When orthorhombic La₂TiO₅ (uniaxial strain ε = -1% along [100]) is calculated with AM05, the calculated bandgap energy is 3.33 eV.
We ran WC on the strontium lead titanium oxide SrPbTi₂O₆ in P4/mmm and found that its calculated minimum direct energy gap is 2.014 eV.
We ran DFT (PBE) on cubic titanium carbide and found that its density of states within about 0.2 eV of the Fermi energy is 0.151 states/eV per atom, its average v_F is 5.674 10⁵ m/s, its ħω_p (directional average) is 3.582 eV and its direction-averaged ρλ is 23.53 10⁻¹⁶ Ω m².
When unstrained RbBSe3 (P21/c) is measured, the volume is 26.77 Å³/atom (diffraction). We ran PET-OMAD-S (machine-learned potential) on RbBSe₃ in P2₁/c ((100) biaxial strain, ε = +1.6%) and found that its mean atomic volume is 27.0 Å^3/atom.
We ran MACE-MPA-0 (machine-learned potential) on intermetallic Co₂NiAl in P6̄m2 and found that its formation energy from the elements is -0.07 eV per atom.
We ran DFT (r2SCAN) on MgGeO₃ (magnesium metagermanate) in R32 ((112̄0) biaxial strain, ε = -0.8%) and found that its E(ε) − E(0) is 1.739 meV atom⁻¹ and its average in-plane stress (σ_xx + σ_yy)/2 (tensile > 0) is -3.256 GPa.
When GeZrO4 in P21/c is calculated with DFT (PBE), the mass density is 5.556 g/cm^3, the average nearest-neighbour interatomic distance is 1.947 angstrom, the unit-cell parameter a is 5.583 angstrom, the lattice parameter b is 4.708 angstrom, the length of lattice vector c is 5.564 angstrom and the conventional unit cell angle β is 111.3 °.
When the zirconium titanium oxide ZrTi₃O₈ in Cm is calculated with DFT (PBE) (remark: doubtful), the conduction-band effective mass is 2.26 mₑ.
We ran rev-vdW-DF2 on eta2-AlCu in C2/m ((001) plane strained biaxially by +2.4%, remaining dimensions unchanged) and found that its density of states within about 0.2 eV of the Fermi energy is 0.210 states/eV per atom.
We ran PBE+D3(BJ) on CuSn3O4 in P4mm (remark: not the ground state) and found that its formation energy from the elements is -1.09 eV per atom.
When CdPbSeTe in P3m1 is calculated with DFT (PBEsol) (remark: doubtful), the conduction-band effective mass is 0.34 mₑ.
We ran DFT-LDA on the indium gallium phosphide InGaP₂ in P3m1 and found that its mean atomic volume is 22.3 Å^3/atom.
When SnGe₃Si₂N₈ in Pm (uniaxial strain ε = +0.75% along [100]) is calculated with DFT (PBE), the calculated minimum direct energy gap is 1.972 eV.
We ran revPBE on the platinum titanium silicide PtTiSi in F4̄3m and found that its average v_F is 1.798 10⁵ m/s and its maximum local spin moment is 0.078 Bohr magnetons.
When NbCu2 in P6422 (at 3 GPa) is calculated with DFT (PBE), the density of states within about 0.2 eV of the Fermi energy is 0.660 states/eV per atom.
We ran r²SCAN+rVV10 on LaYTi2O6 in P4/mmm (remark: doubtful: it includes the strain energy of another functional's geometry) and found that its formation energy from the elements is -3.44 eV per atom.